Task: estimate the vdW-DF-cx result for Li2AgCu2 (space group I4/mmm).
Answer: density of states within about 0.4 eV of the Fermi energy 0.288 states/eV per atom

Q: What does HSE12 give for Ag2ZnSiO4 (space group Pc) (-0.5% uniaxial strain along [001])?
A: The theoretical lowest direct bandgap is 2.806 eV, the E(ε) − E(0) is 0.090 meV atom⁻¹ and the uniaxial stress (+ tensile, − compressive) is -0.414 GPa.

Task: estimate the HSE result for LaAgSeS (space group P3m1).
Answer: theoretical bandgap energy 2.8 eV

Q: What does GGA-PBEsol give for MoRu5Al4 (space group P4/mmm)?
A: The ΔEf is -0.5 eV atom⁻¹.

Q: What does r²SCAN give for Fr2KInH2F4 (space group I4/mmm) (on the lattice of Fr2KBiH2F4)?
A: The lowest optical-branch frequency at the BZ center (negative for an imaginary mode) is 22.63 cm^-1, the ⟨ε∞⟩ is 2.391, the static refractive index n(0) averaged over directions is 1.546 and the refractive index difference ne − no is 0.025.

Task: estimate the AM05 result for Ta2Pt (space group I4/mmm).
Answer: cell volume per atom 17 A^3/atom

Q: What does r²SCAN give for Nb2MoRh (space group Fm-3m)?
A: The ΔEf is -0.2 eV atom⁻¹.

Q: What does LDA give for ordered Mg0.75Cd0.25Te (space group P-43m) (remark: doubtful: it includes the strain energy of another functional's geometry)?
A: The ΔE_mix vs. F-43m CdTe and F-43m MgTe is 2.015 meV atom⁻¹.

Q: What does MACE-MPA-0 (machine-learned potential) give for Ag2Cu2Sn (space group I4mm)?
A: The elastic modulus C44 is 22.83 GPa and the Poisson's ratio (Voigt–Reuss–Hill average) is 0.423.

Q: What does HISS give for Ba2CaLaSb2 (space group P-4m2) (remark: doubtful: the average over energy may be far from the value at the Fermi level itself, and can even change the other way)?
A: The density of states within about 0.2 eV of the Fermi energy is 1.209 states/eV per atom.

Task: estimate the LDA result for A15 Cr3Ge (remark: without LO-TO splitting).
Answer: highest Γ-point phonon frequency 338 cm^-1

Task: estimate the GGA-PBEsol result for LiZn2ScSe4 (space group I-42m) (at 0.5 GPa) (remark: without LO-TO splitting).
Answer: highest Γ-point phonon frequency 364 cm^-1

Experimentally, LaGa2 (P6/mmm) has a formation enthalpy of -207 kJ/mol, or -0.7151 eV/atom (298.15 K, liquid gallium solution calorimetry).
Q: What does AM05 give for LaGa2 (space group Fd-3m)?
A: The ΔEf is -0.6 eV atom⁻¹.

Q: What does r2SCAN+SOC give for HfNb3Ru2Zn2 (space group I4mm)?
A: The cell volume per atom is 16 A^3/atom.

Q: What does PET-OMAD-S (machine-learned potential) give for In6NP2As3 (space group P3m1) (+1% biaxial strain in the (0001) plane)?
A: The E(ε) − E(0) is 1.892 meV atom⁻¹ and the mean in-plane normal stress in the tension-positive convention is 1.195 GPa.

Task: estimate the r²SCAN result for Ba2PdCuP2 (space group P-6m2).
Answer: ρph(300 K) in the ab plane 21.55 μΩ·cm, ρph(300 K) along c 12910 μΩ·cm, e-ph coupling constant 0.295 and electron mean free path at room temperature 10.73 nm

Task: estimate the vdW-DF2 result for YScPtPd (space group F-43m).
Answer: ΔEf -1.1 eV atom⁻¹

Task: estimate the PBEsol+D3(BJ) result for CaMgIn4O8 (space group Pm) (remark: doubtful: it relaxed to a cell whose proportions differ from the given one's by over 8%).
Answer: cell volume per atom 14 A^3/atom

Task: estimate the LDA result for Sr2Co3O5 (space group Immm).
Answer: density of states within about 0.2 eV of the Fermi energy 0.970 states/eV per atom, spin polarization P close to the Fermi level -67.08 % and maximum site-projected spin moment 2.081 μB

Task: estimate the SCAN+rVV10 result for barium aluminum niobate (space group P4/mmm).
Answer: cell volume per atom 13 A^3/atom

When AlAs (F-43m) at ambient pressure is measured, the band gap is 2.15 eV (300 K).
Task: estimate the GGA-PBEsol result for wurtzite AlAs (space group P63mc) (at 1 GPa).
Answer: theoretical bandgap energy 1.6 eV

Task: estimate the TASK result for ScI3 (space group R-3).
Answer: theoretical lowest direct bandgap 3.088 eV

Task: estimate the LDA result for SnSb2Te4 (space group R-3m) (+2.4% biaxial strain in the (0001) plane) (remark: doubtful: the gap is so narrow that the bands may be crossed or inverted).
Answer: theoretical lowest direct bandgap 0.089 eV

Task: estimate the HSE06+D3 result for nitrogen dioxide (space group Im-3) (at 4 GPa).
Answer: lowest optical-branch frequency at the BZ center (negative for an imaginary mode) 84.14 cm^-1

Task: estimate the HISS+SOC result for LiAgZnSiSe4 (space group I-4).
Answer: cell volume per atom 23 A^3/atom

Q: What does rMS-RPBEl give for NiCuIn4 (space group P4/mmm)?
A: The cell volume per atom is 20 A^3/atom.

Q: What does r²SCAN give for KRbIn2As2O (space group Cm) (+1.5% shear strain between [010] and [100])?
A: The theoretical lowest direct bandgap is 1.228 eV.

Measurements on CoFe (Pm-3m) find a saturation moment per atom of 2.42 μB (ordered alloy).
Q: What does LDA give for B2 CoFe (space group Pm-3m)?
A: The magnetic moment is 2.3 Bohr magnetons per atom.

Task: estimate the WC result for Ru2Ni (space group I4/mmm) (on the lattice of Ru2Pt).
Answer: theoretical bandgap energy 0.0 eV

Q: What does BEEF-vdW give for Mg5SSe4 (space group I4/mmm) (remark: doubtful)?
A: The electron effective mass m* is 0.30 m_0.

Task: estimate the HSE result for ordered Rb0.5K0.5O (space group C2/c) (+2.25% uniaxial strain along [001]).
Answer: theoretical bandgap energy 3.6 eV

Q: What does GGA-PBEsol give for Y6Al2O (space group Fm-3m)?
A: The aggregate compressional wave velocity VP is 5.109 km/s, the polycrystalline transverse sound velocity is 2.981 km/s and the Debye temperature from elastic constants is 344.0 K.